DFT results

r2SCAN meta-GGA gives MnVMoO₆ [Pc] a formation energy of -2.28 eV atom⁻¹.
r2SCAN meta-GGA gives WReCo2Si2 [Imm2] a formation energy of -0.32 eV atom⁻¹.
r2SCAN+U+rVV10 gives Cs₂MnPdCl₆ [Cmcm] a formation energy of -1.66 eV atom⁻¹.
r2SCAN+rVV10 gives KSiN2H [Cmce] a formation energy of -0.87 eV atom⁻¹.
r2SCAN meta-GGA predicts that LiNbF₆ (lithium hexafluoroniobate) [C222₁] has a formation energy of -3.35 eV atom⁻¹.
r2SCAN+U predicts that Sr₂BiCoO₆ [P2₁/c] has a formation energy of -2.01 eV atom⁻¹.
r2SCAN+U gives NiPdF₄ [Cmmm] a formation energy of -1.85 eV atom⁻¹.
r2SCAN meta-GGA gives Eu₄Sb₂O [I4/mmm] a formation energy of -1.81 eV atom⁻¹.
r2SCAN+rVV10 gives NaTl₂CoCl₆ [Fm-3m] (no spin) a formation energy of -1.28 eV atom⁻¹.
r2SCAN+U+rVV10 gives CoNbCl6 [R3] a formation energy of -1.31 eV atom⁻¹.
r2SCAN+rVV10 gives NHCl4 [P-1] a formation energy of -0.01 eV atom⁻¹.
r2SCAN meta-GGA predicts that Cs₃TaTe₄ [R3c] has a formation energy of -1.03 eV atom⁻¹.
r2SCAN meta-GGA predicts that Na₃MgF₅ [P6₃/mcm] has a formation energy of -3.13 eV atom⁻¹.
r2SCANh gives CuB₂PS₂ [Cc] a formation energy of -0.34 eV atom⁻¹.
DFT (PBE) predicts that NdNbN₂ [Fd-3m] has a formation energy of -1.13 eV atom⁻¹.
DFT (PBE) predicts that SnS₂ (tin(IV) sulfide) [P-3m1] has a formation energy of -0.39 eV atom⁻¹. Measurements on SnS2 (P-3m1) find a formation enthalpy of -153 kJ/mol.